Simulation summary

TaWMo2S8 [P-6m2, hexagonal], neutral S vacancy defect (site 2 of 4), periodic cell with 36 atoms; PBE+D3(BJ); mean outward NN displacement Δr around the defect: 0.007 angstrom; largest displacement of a host atom: 0.076 angstrom
ordered Si0.5Ge0.5(10-10) [R-3m, rhombohedral], slab thickness 5.7 Å, H-passivated; HSE06@PBE; ionisation energy: 5.35 eV
PtNiTe2 [P-3m1, trigonal]; GGA-PBE; density of states within about 0.2 eV of the Fermi energy: 0.652 states/eV per atom
CuCl, (110) film, about 9 Å thick, with F for the outermost Cl; GGA-PBEsol; ionisation energy: 4.83 eV
SnPtSeS3, 2D sheet; DFT-LDA; harmonic mean of the directional hole effective masses: 0.429 m0; mixing energy relative to isostructural SnPtS4 and SnPtSe4 sheets: 9.630 meV/atom
GeZrO4(100) [Cmmm, orthorhombic], t_film = 9.9 Å; GGA-PBE; surface energy γ: 0.83 J/m²
zinc-blende FeN [F-43m], (110) surface, 8.9 Å film; GGA-PBEsol (remark: doubtful); density of states within about 0.2 eV of the Fermi energy: 0.641 states/eV per atom
Li2CdPb [Fm-3m], Au substituting for Cd, 1 in 8; PET-OMat-S (machine-learned potential); substitution energy E_sub: -0.54 eV
TiWCS [P-6m2, hexagonal], Ta incorporated on the W sublattice, 1/8 substitution; GGA-PBEsol; lattice parameter along the a axis: 3.175 angstrom; unit-cell parameter c: 11.35 angstrom; average bond length at the dopant site (3 nearest neighbors): 2.177 angstrom; volume change per atom: 0.375 %
AlBN2 [P3m1]; HSEsol; computed band gap E_g: 5.48 eV
CrGeTe2 [P-3m1, trigonal]; GGA-PBE; lattice parameter along the a axis: 4.161 angstrom; unit-cell parameter c: 6.795 angstrom; density ρ: 6.189 g/cc; mean nearest-neighbour (NN) spacing: 2.900 angstrom; min. internuclear distance: 2.855 angstrom
Pd6ZnPb [P4/mmm, tetragonal], neutral Pd vacancy defect (site 2 of 2), 32-atom supercell, elemental reference states; GGA-PBEsol; defect formation energy: 1.17 eV
Zr, (111)-cut slab, thickness of about 10 Å, with substitution of the outermost Zr by Ta; RPBE; WF: 4.47 eV
B27-TiB(010), t_film = 9.1 Å; r²SCAN; WF: 3.90 eV
RuB2 [Pmmn], neutral B vacancy, 24-atom cell, Ru-rich; r2SCAN+rVV10 (remark: doubtful: it includes the strain energy of another functional's geometry); defect formation energy: 0.79 eV
PbSn3O4 [P4mm], sheet, 2 layers; DFT-LDA (remark: doubtful); ionisation energy: 3.79 eV
LuRuB4 [Pbam, orthorhombic], C incorporated on the B sublattice (site 1 of 4), dopant: C, 6.25%; GGA-PBE; density of states within about 0.4 eV of the Fermi energy: 0.239 states/eV per atom
MgHf2O5(001) [Cmcm, orthorhombic], t_film = 15.5 Å; GGA-PBE; computed band gap E_g: 3.81 eV
antifluorite Mg2Ge(311) [Fm-3m, cubic], t_film = 13.4 Å; LAK; computed band gap E_g: 0.00 eV; vs measured: bulk Mg2Ge (Fm-3m): band gap 0.54 eV (polycrystal)
wurtzite MgTe, neutral O interstitial, periodic cell with 36 atoms; PBE0; computed largest gap near E_F: 3.426 eV; computed energy gap between occupied and unoccupied states: 3.426 eV; vs measured: undoped MgTe (β, wurtzite, P63mc): band gap 3.49 eV (direct)
K4PtPd [R-3m], (11-20) surface, 8.0 Å film; GGA-PBEsol; mean nearest-neighbour (NN) spacing: 3.182 angstrom; geometric slab thickness excluding atomic radii: 5.364 angstrom; min. internuclear distance: 3.152 angstrom
LiHS [Ama2, orthorhombic], Pb incorporated on the Li sublattice, 1/16 substitution; DFT-LDA (remark: doubtful: it includes the strain energy of another functional's geometry); substitution energy E_sub: 3.64 eV
CoFe(010) [Cmmm, orthorhombic], t_film = 4.0 Å; GGA-PBEsol; mean nearest-neighbour (NN) spacing: 2.364 angstrom; geometric slab thickness excluding atomic radii: 2.048 angstrom; min. internuclear distance: 2.306 angstrom
InSb2Ga6Al3P12 [C2, monoclinic]; GFN1-xTB (tight binding); volume: 22.7 A^3/atom
Sb2S3 [C2/m, monoclinic], 2D sheet, 1 ML; PBE+D3(BJ); EA: 4.70 eV
CdI2-type FeBr2; rev-vdW-DF2; volume: 24.2 A^3/atom; vs measured: volume 25.63 Å³/atom (293 K, diffraction)
Sc2In2AlGaN6 [Cm, monoclinic]; GGA-PBEsol; harmonic mean of the directional hole effective masses: 0.744 m0
InSe [R3m, rhombohedral]; r²SCAN; computed minimum direct band gap: 0.728 eV; vs measured: smallest direct gap 1.35 eV (rhombohedral)
In2GaSb2As(010) [Cm, monoclinic], t_film = 4.5 Å; GGA-PBE; mean nearest-neighbour (NN) spacing: 2.592 angstrom; geometric slab thickness excluding atomic radii: 3.040 angstrom; min. internuclear distance: 2.466 angstrom
NbWS2Te2 [Cm, monoclinic], 2D sheet, 2 monolayers; DFT-LDA (remark: doubtful); WF: 5.09 eV
K4ZnAs2 [R-3m, rhombohedral], neutral K self-interstitial, periodic cell with 28 atoms; GGA-PBEsol; computed largest gap near E_F: 0.672 eV; computed energy gap between occupied and unoccupied states: 0.000 eV
TaSSe [P2_1/m, monoclinic], 2D sheet, 1 ML; rev-vdW-DF2; density of states within about 0.2 eV of the Fermi energy: 0.484 states/eV per atom